{"formula": "MgCd", "sg": "P4/mmm", "xc": "PBEsol", "average volume per atom [Å³/atom]": 20.7, "experimental value": "MgCd (Pmma): volume = 21.31 Å³/atom (diffraction)"}
{"formula": "Fr2ZrO3", "sg": "Cmce", "xc": "PBEsol", "shear modulus [GPa]": 11, "modulus of elasticity in tension [GPa]": 29}
{"formula": "CuPt-ordered In0.5Ga0.5P", "xc": "an optimally tuned hybrid with spin-orbit coupling", "calculated electronic band gap [eV]": 1.48, "experimental value": "band gap = 1.8 eV (CuPt-ordered, 298 K, approximate, spontaneously ordered sample)"}
{"formula": "infinite-layer LaNiO2", "xc": "r2SCAN", "compression modulus [GPa]": 160}
{"formula": "VRhGe", "sg": "F-43m", "xc": "r²SCAN+rVV10", "compression modulus [GPa]": 191}
{"formula": "Ag2Sn2Te3", "sg": "P21/c", "xc": "r²SCAN+rVV10", "heat of formation [eV atom⁻¹]": -0.10}
{"formula": "V6ON5", "sg": "P-62m", "xc": "PBEsol", "heat of formation [eV atom⁻¹]": -1.49}
{"formula": "Ba7Ca2Si12O15(CN2)6N8", "sg": "P1", "xc": "PBE0", "calculated electronic band gap [eV]": 5.77}
{"formula": "Ti3InC2 MAX phase", "xc": "r2SCAN", "shear modulus [GPa]": 122, "modulus of elasticity in tension [GPa]": 292}
{"formula": "Au5Sb2", "sg": "R-3m", "xc": "r2SCAN", "root-mean-square band velocity at EF [10⁵ m/s]": 10.22, "Drude plasma frequency for E ∥ a [eV]": 7.31, "plasma frequency for light polarized along b [eV]": 7.31, "c-axis plasma frequency [eV]": 6.10}
{"formula": "CuPdSe2Cl", "sg": "Pnma", "case": "temperature: 600, bands: hse06, carriers: electrons, doping: 19", "xc": "strained cells' levels (r²SCAN, without spin-orbit coupling)", "electron deformation potential [eV]": 3.4}
{"formula": "GeSb4Te4", "sg": "P-3m1", "xc": "Meep, on r²SCAN+D4", "ER of the wire-grid polarizer (WGP) at 193 nm [dB]": 11.2, "193 nm transmittance as a wire-grid polarizer [%]": 23}
{"formula": "HfCoSn", "sg": "P-62m", "xc": "r2SCAN", "mass density [g/cm³]": 11.44, "ΔE vs. competing phases [meV/atom]": 13, "crystal binding energy relative to isolated atoms [eV atom⁻¹]": 5.16, "Fermi-level density of states [per eV per atom]": 0.21}
{"formula": "cuspidine-type Gd4Ga2O9", "xc": "Boltzmann equation in r²SCAN", "coherence fraction κC/(κP + κC) at room temperature from r2SCAN BTE calculations [%]": 20.24, "average relative linewidth ⟨Γ/ω⟩ at room temperature from the r2SCAN phonon Boltzmann equation [%]": 3.32}
{"formula": "Rb4Au3Br", "sg": "Im-3m", "case": "gap: G0W0, wavelength: 589, thickness: 500", "xc": "r²SCAN with spin-orbit coupling, by independent particles and with the shift to G0W0's gap, at 589 nm", "real part of the refractive index at 589 nm including spin-orbit effects (provided the direct gap exceeds the photon energy)": 2.24, "refractive-index anisotropy Δn at 589 nm (when below the direct energy gap, including spin-orbit effects)": 0.000}
{"formula": "AlSbO4", "sg": "I41md", "case": "temperature: 300", "xc": "r2SCAN", "c-axis lattice thermal conductivity at room temperature from the Boltzmann transport equation with r2SCAN [W m⁻¹ K⁻¹]": 31.20}